{"compound": "B1 sodium bromide", "method": "revPBE", "hole effective mass mh* harmonically averaged over directions [mₑ]": 1.202, "GH [GPa]": 9.74, "Hill Young's modulus EH [GPa]": 24.31, "c11 [GPa]": 30.10, "c12 [GPa]": 9.02, "c44 [GPa]": 9.25, "measured": "shear modulus = 11.6 GPa, Young's modulus = 28 GPa (cubic, 293 K, polycrystal average from single-crystal data), C11 = 40 GPa (cubic, single crystal, 298 K), C12 = 9.7 GPa (rock-salt, single crystal, 293 K), C44 = 9.98 GPa (300 K)"}
{"compound": "Sn3Ge5S3Se5", "space_group": "Pm", "system": "sheet, 1 layer", "method": "rev-vdW-DF2", "hole effective mass mh* harmonically averaged over directions [mₑ]": 0.272}
{"compound": "ordered W0.5Mo0.5Se2", "space_group": "Pmma, orthorhombic", "system": "2D form, 3L", "method": "optB88-vdW", "hole effective mass mh* harmonically averaged over directions [mₑ]": 0.951}
{"compound": "ordered WS1.2Se0.8", "space_group": "Cm, monoclinic", "system": "2D form, 1L", "method": "PBE+D3(BJ)", "hole effective mass mh* harmonically averaged over directions [mₑ]": 0.443}
{"compound": "K2ZnCdO3", "space_group": "P2_1, monoclinic", "method": "PBE+D3(BJ)", "hole effective mass mh* harmonically averaged over directions [mₑ]": 0.751, "enthalpy of mixing ΔH_mix from the P21/c end members K2Cd2O3 and K2Zn2O3 [meV per atom]": -2.296}
{"compound": "Sr4TeS3", "space_group": "Pm-3m", "method": "GGA-PBEsol", "hole effective mass mh* harmonically averaged over directions [mₑ]": 0.408, "GH [GPa]": 30.00, "Hill Young's modulus EH [GPa]": 74.11, "Γ-point frequency of the computational cell's topmost phonon branch [cm-1]": 194.4, "enthalpy of mixing ΔH_mix from the Fm-3m end members SrTe and SrS [meV per atom]": 84.40, "Poisson's ratio (Hill)": 0.235}
{"compound": "ordered AuBr0.5Cl0.5", "space_group": "I4_1md, tetragonal", "method": "GGA-PBEsol", "hole effective mass mh* harmonically averaged over directions [mₑ]": 0.366, "Γ-point frequency of the computational cell's topmost phonon branch [cm-1]": 312.9, "enthalpy of mixing ΔH_mix from the I41/amd end members AuCl and AuBr [meV per atom]": -0.975}
{"compound": "zirconium disulfide (ZrS2)", "space_group": "Pnma, orthorhombic", "method": "r²SCAN", "remark": "doubtful", "hole effective mass mh* harmonically averaged over directions [mₑ]": 0.646}
{"compound": "ordered K0.5Na1.5Se", "space_group": "C2/m, monoclinic", "method": "PBE+D3", "remark": "doubtful", "hole effective mass mh* harmonically averaged over directions [mₑ]": 1.702}
{"compound": "Sb4S3Te3", "space_group": "Cm", "method": "DFT-LDA", "remark": "doubtful: the gap is so narrow that the bands may be inverted", "hole effective mass mh* harmonically averaged over directions [mₑ]": 0.144}
{"compound": "TlGeF3", "space_group": "P2_1/m, monoclinic", "method": "rev-vdW-DF2", "hole effective mass mh* harmonically averaged over directions [mₑ]": 1.280}
{"compound": "WMoSe3Te", "space_group": "C2/m", "system": "sheet, 2 layers", "method": "rev-vdW-DF2", "hole effective mass mh* harmonically averaged over directions [mₑ]": 1.202}
{"compound": "berndtite (tin disulfide)", "space_group": "P-3m1, trigonal", "system": "2D form, 2L", "method": "DFT-LDA", "hole effective mass mh* harmonically averaged over directions [mₑ]": 0.412}
{"compound": "Cu4Zn2ZrGeS8", "space_group": "Amm2", "method": "GGA-PBEsol", "hole effective mass mh* harmonically averaged over directions [mₑ]": 0.429, "enthalpy of mixing ΔH_mix from the I-42m end members Cu2ZnZrS4 and Cu2ZnGeS4 [meV per atom]": 4.965}
{"compound": "LiAgCl2", "space_group": "P4/mmm, tetragonal", "method": "GGA-PBE", "hole effective mass mh* harmonically averaged over directions [mₑ]": 0.651}
{"compound": "AsPI6", "space_group": "R3, rhombohedral", "method": "LDA (VWN)", "hole effective mass mh* harmonically averaged over directions [mₑ]": 0.973}
{"compound": "PbSiN2", "space_group": "P3m1, trigonal", "method": "DFT-LDA", "hole effective mass mh* harmonically averaged over directions [mₑ]": 0.437}
{"compound": "ordered AlTe0.5Se0.5", "system": "2D form", "method": "DFT-LDA", "remark": "doubtful", "hole effective mass mh* harmonically averaged over directions [mₑ]": 0.260}
{"compound": "ordered Cd0.5Mg0.375Zn0.125Se0.375Te0.625", "space_group": "Pm, monoclinic", "method": "PW91", "hole effective mass mh* harmonically averaged over directions [mₑ]": 0.293}
{"compound": "Li4Ti2SiGeO10", "space_group": "P-4m2", "method": "LDA+U", "hole effective mass mh* harmonically averaged over directions [mₑ]": 1.496}
{"compound": "orthorhombic antimony selenide", "space_group": "Pnma, orthorhombic", "system": "2D form, 1L", "method": "optB88-vdW", "hole effective mass mh* harmonically averaged over directions [mₑ]": 0.659}
{"compound": "ordered Al0.75Ga0.25Se", "system": "2D form", "method": "PBE+D3(BJ)", "hole effective mass mh* harmonically averaged over directions [mₑ]": 2.916}
{"compound": "ordered Na0.5Li0.5Ta0.5Nb0.5O3", "space_group": "R3, rhombohedral", "method": "revPBE", "hole effective mass mh* harmonically averaged over directions [mₑ]": 3.081, "enthalpy of mixing ΔH_mix from the R3 end members Li2TaNbO6 and Na2TaNbO6 [meV per atom]": 16.06}
{"compound": "ordered W0.5Mo0.5SSe", "space_group": "Cm, monoclinic", "system": "2D form, 2L", "method": "PBE+D3(BJ)", "hole effective mass mh* harmonically averaged over directions [mₑ]": 1.027}